DFT results

We ran SevenNet-0 (machine-learned potential) on Co2Au in I4/mmm and found that its bulk modulus K is 121 GPa.
When WHfN2 in No. 8 is calculated with PBEsol, the E_form is -1.01 eV atom⁻¹.
We ran BLYP on VGaAg2Te4 in No. 82 ([001] axis strained by +3%, remaining dimensions unchanged) and found that its largest local spin magnetic moment μ_spin is 2.101 μB, its total energy per atom referenced to zero strain is 4.251 meV atom⁻¹ and its applied uniaxial stress (σ > 0 for tension) is 1.332 GPa.
When ordered CdS0.25Se0.5Te0.25 in No. 6 (under biaxial strain of +2% in the (001) plane) is calculated with Stillinger-Weber (force field), the total energy per atom referenced to zero strain is 6.939 meV atom⁻¹ and the mean in-plane stress (negative in compression) is 1.931 GPa.
We ran HSE06 on MnZnTe2 in No. 47 and found that its largest local spin magnetic moment μ_spin is 4.357 μB.
We ran rigid-ion Morse (force field) on cubic strontium titanate in No. 221 (remark: without LO-TO splitting) and found that its maximum zone-center phonon frequency (no LO-TO splitting) is 689 cm⁻¹. Experimentally, it has a highest zone-centre phonon of 546.1 cm⁻¹ (cubic perovskite, single crystal, 300 K, FTIR reflectivity).
When Hf2ZrCN in R3m is calculated with TPSS, the E_form is -1.16 eV atom⁻¹.
We ran HSE06 on FeC2N2Te2 in No. 12 and found that its calculated E_g (direct) is 2.548 eV.
We ran PET-MAD-S 1.6 (machine-learned potential) on titanium dioxide (TiO2) in No. 154 (uniaxial strain ε = -0.8% along [1-100]) and found that its cell volume per atom is 19.7 Å^3/atom. In the lab, unstrained TiO2 (P42/mnm) shows a volume of 10.41 Å³/atom (diffraction).
When ScBN2 in No. 156 is calculated with MACE-MPA-0 (machine-learned potential) (remark: without LO-TO splitting), the maximum zone-center phonon frequency (no LO-TO splitting) is 1176 cm⁻¹.
We ran MS2 on t-tellurium (under biaxial strain of +1.5% in the (10-10) plane) (remark: without LO-TO splitting) and found that its maximum zone-center phonon frequency (no LO-TO splitting) is 134 cm⁻¹. Measurements on unstrained Te (crystalline tellurium, P3121) find a highest zone-centre phonon of 142 cm⁻¹ (Raman scattering).
We ran PBE on Ta3RhO8 in No. 10 and found that its crystal density is 8.914 g/cm3, its ⟨d_NN⟩ is 1.977 Å, its a-axis lattice constant is 4.843 Å, its unit cell dimension b is 3.065 Å, its c-axis length is 9.710 Å and its lattice parameter β (conventional cell) is 90.85 degrees.
When Ga2AlBN4 in Pm (-1% biaxial strain in the (001) plane) is calculated with PBE (remark: doubtful), the directionally averaged hole effective mass (harmonic mean) is 0.575 m₀.
We ran PET-OMat-S (machine-learned potential) on Fe2Pd in No. 71 (remark: doubtful: it relaxed to a cell whose proportions differ from the given one's by over 8%) and found that its bulk modulus K is 173 GPa.
We ran revTPSS on Ti3NbO8 in No. 12 (under biaxial strain of +1.5% in the (001) plane) and found that its largest local spin magnetic moment μ_spin is 0.239 μB.
We ran PBE on TaNb2VO10 in Pm (+2.4% uniaxial strain along [010]) and found that its a-axis lattice constant is 3.986 Å, its unit cell dimension b is 3.884 Å, its c-axis length is 12.61 Å, its crystal density is 4.916 g/cm3, its ⟨d_NN⟩ is 1.840 Å and its minimum first-shell coordination distance d_min of Ta is 1.847 Å.
We ran GLLB-SC on ordered Mg0.5Hg0.5Se in No. 160 (at the lattice parameters of MgHgS2) and found that its calculated E_g (direct) is 1.368 eV.
When PbMnBaSb in No. 44 is calculated with PBE, the cell volume per atom is 31.8 Å^3/atom.
When alpha-gallium oxide in No. 167 is calculated with optB88-vdW, the electron band mass is 0.23 m₀. Experiment gives Ga2O3 (alpha (corundum, rhombohedral), R-3c) an electron mass of 0.297 m_e (film, in the basal plane, infrared ellipsometry).
We ran PBEsol on ordered W0.5Mo0.5 in No. 74 (uniaxial strain ε = -2.4% along [010]) and found that its cell volume per atom is 15.4 Å^3/atom.
We ran PBEsol on ordered Cd0.25Zn0.75O in No. 156 and found that its E_form is -1.34 eV atom⁻¹.
When an atomically thin sheet of CdSeMoO6 (+1% equibiaxial in-plane strain) is calculated with HSE06@PBE, the electron affinity χ is 4.62 eV.
When PbCa3S in No. 221 (P = 1 GPa) is calculated with PBEsol, the a-axis lattice constant is 5.230 Å, the crystal density is 4.173 g/cm3, the ⟨d_NN⟩ is 2.832 Å and the mean distance between the sulfur site and the 6 closest atoms is 2.615 Å.
We ran PET-OMat-S (machine-learned potential) on Ge3C in No. 115 and found that its cell volume per atom is 17.4 Å^3/atom.
When LaLuAl2O6 in I-42m (+3% biaxial strain in the (001) plane, other dimensions held) is calculated with PBE, the electron band mass is 0.86 m₀.
We ran rev-vdW-DF2 on Ti2CS2 in No. 139 (sheared by +3.38% between the [110] and [001] axes) and found that its DOS near E_F (about ±0.2 eV) is 0.318 states/eV per atom.
When zinc telluride (ZnTe) in No. 194 (at the lattice parameters of MnTe) is calculated with PBEsol, the ⟨d_NN⟩ is 2.781 Å and the mean distance between the zinc site and the 8 closest atoms is 2.866 Å.
When SnSSe in No. 8 is calculated with rev-vdW-DF2, the cell volume per atom is 25.1 Å^3/atom.
When ordered Zr0.5Ti0.5SnS4 in No. 12 (under biaxial strain of -1.2% in the (001) plane) is calculated with r²SCAN, the total energy per atom referenced to zero strain is 2.401 meV atom⁻¹ and the mean in-plane stress (negative in compression) is -1.337 GPa.
When BaBiO2Cl in Cmcm is calculated with LDA, the maximum first-shell bond length around oxygen is 2.176 Å.
When zinc-blende InSb in F-43m (+1% uniaxial strain along [110]) is calculated with WC, the total energy per atom referenced to zero strain is 0.422 meV atom⁻¹ and the applied uniaxial stress (σ > 0 for tension) is 0.544 GPa.
We ran PBE on BaCaMg2Zn2 in Amm2 (+1% biaxial strain in the (100) plane) and found that its a-axis lattice constant is 9.635 Å, its unit cell dimension b is 6.299 Å, its c-axis length is 10.64 Å, its crystal density is 3.669 g/cm3, its ⟨d_NN⟩ is 3.070 Å and its minimum first-shell coordination distance d_min of Mg is 2.888 Å.